Simulation summary

* trigonal Ga₃PAs₂ (P3m1, No. 156), P3m1 ordered phase, 33% dissimilar pairs: HSE06@PBE calculated VBM–CBM gap 1.45 eV
* monoclinic RbKAu₆S₄ (Cm, No. 8): GGA-PBE lattice parameter a 20.27 Å, lattice constant b 4.452 Å, c 8.510 Å, mass per unit volume 6.833 g/cm^3, mean nearest-neighbour (NN) spacing 2.498 Å, β (conventional cell) 114.8 °
* monoclinic ordered Sn₀.₅Si₀.₅O₂ (P2, No. 3), with the lattice vectors of TiSiO₄: GGA-PBE calculated lowest direct band-gap energy E_dir 2.903 eV
* trigonal ZrNb₂CN₂ (P3m1, No. 156): r²SCAN mass per unit volume 7.707 g/cm^3, mean nearest-neighbour (NN) spacing 2.227 Å, lattice parameter a 3.184 Å, c 7.780 Å, average Zr-site bond length (6 nearest neighbors) 2.296 Å
* tetragonal tantalum disilicide (TaSi₂) (I4/mmm, No. 139): SevenNet-l3i5 (machine-learned potential) (remark: without LO-TO splitting) highest phonon wavenumber at q = 0 (without LO–TO splitting) 432 1/cm
* monoclinic Na₂In₂GeS₆ (Cc, No. 9), -1.6% [001] uniaxial strain: PET-MAD-S 1.6 (machine-learned potential) mean atomic volume 25.5 Å3/atom; vs expt.: unstrained Na2In2GeS6 (Cc): volume 25.07 Å³/atom (293 K, diffraction)
* orthorhombic Cr₂OSI₂ (Pmm2, No. 25): LDA+U largest local spin magnetic moment μ_spin 3.078 Bohr magnetons
* InAl5P6 (Cm): GFN1-xTB (tight binding) (remark: without LO-TO splitting) highest phonon wavenumber at q = 0 (without LO–TO splitting) 389 1/cm
* trigonal ordered Hf₀.₅Zr₀.₅Se₂ (P-3m1, No. 164): PBE0@PBE calculated VBM–CBM gap 1.59 eV
* monoclinic Cr₃Te₄ (C2/m, No. 12), ferromagnetically ordered: GGA-PBE net spin moment 1.42 μB per atom; vs expt.: Cr3Te4 (monoclinic, C2/m): saturation moment per atom 0.986 μB
* hexagonal Ta₃FeS₆ (P6₃22, No. 182): HSE calculated VBM–CBM gap 0.00 eV; vs expt.: band gap 0 eV (metallic, no gap)
* Zr2CrN (P63/mmc): MACE-MPA-0 (machine-learned potential) elastic stiffness constant C44 29.91 GPa
* ordered W₀.₅Mo₀.₅O₃, sheet, +1% uniaxial strain along the shortest lattice vector: GGA-PBE (remark: doubtful) E_vac − E_CBM 6.91 eV
* trigonal Hg₆SSe₂Te₃ (P3m1, No. 156): PET-OMat-S (machine-learned potential) (remark: without LO-TO splitting) highest phonon wavenumber at q = 0 (without LO–TO splitting) 229 1/cm
* SiGeO4 (Pnc2): GGA-PBE (remark: without LO-TO splitting) highest phonon wavenumber at q = 0 (without LO–TO splitting) 819 1/cm
* Na3Bi (P63/mmc), on the lattice of Na3Sb: GGA-PBEsol calculated VBM–CBM gap 0.00 eV; vs expt.: Na3Bi (6-layer polytype, P63/mmc): band gap 0.07 eV (film, 3 layers, 4.5 K, scanning tunnelling spectroscopy)
* trigonal ordered Hf₀.₂Ti₀.₈Se₂ (P-3m1, No. 164), (0001)-plane biaxial strain: -1.2%: LDA density of states within about 0.4 eV of the Fermi energy 0.316 states/eV per atom
* monoclinic Au₂P₃ (C2/m, No. 12), +0.8% [010] uniaxial strain: GGA-PBEsol lattice parameter a 5.849 Å, lattice constant b 14.65 Å, c 4.655 Å, mass per unit volume 8.610 g/cm^3, mean nearest-neighbour (NN) spacing 2.264 Å, minimum distance from Au to its nearest neighbors 2.347 Å; vs expt.: Au2P3 (C2/m): a = 5.863, b = 14.439, c = 4.674 Å (X-ray diffraction, on the paper's own axes)
* B4AsSb3 (P-4m2): PET-MAD-S 1.6 (machine-learned potential) mean atomic volume 16.9 Å3/atom
* orthorhombic Na₂ZnGe (Cmcm, No. 63), shear strain of +3.6% between the [010] and [100] directions: r²SCAN (remark: doubtful) density of states within about 0.2 eV of the Fermi energy 0.063 states/eV per atom
* zinc-blende aluminum monophosphide: GFN1-xTB (tight binding) calculated Vickers hardness (empirical relation) 5.739 GPa, longitudinal wave speed cL in a polycrystal 7.341 km s⁻¹, isotropic aggregate VS 4.121 km s⁻¹, θD^el 491.0 K; vs expt.: Knoop hardness 500 kgf/mm² (zincblende, 300 K), Debye temperature 687 K (300 K)
* orthorhombic ordered Ga₀.₇₅Al₀.₂₅As (Pmm2, No. 25), (100)-plane biaxial strain: -2%: GGA-PBEsol (remark: without LO-TO splitting) highest phonon wavenumber at q = 0 (without LO–TO splitting) 374 1/cm
* rhombohedral InAlPAs (R3m, No. 160), (0001)-plane biaxial strain: +3%: GGA-PBEsol εzz (z normal to the (0001) plane) -1.655 %
* chalcopyrite BeSnAs₂, ε = +1% along [110], all other strain components zero: LDA calculated VBM–CBM gap 0.56 eV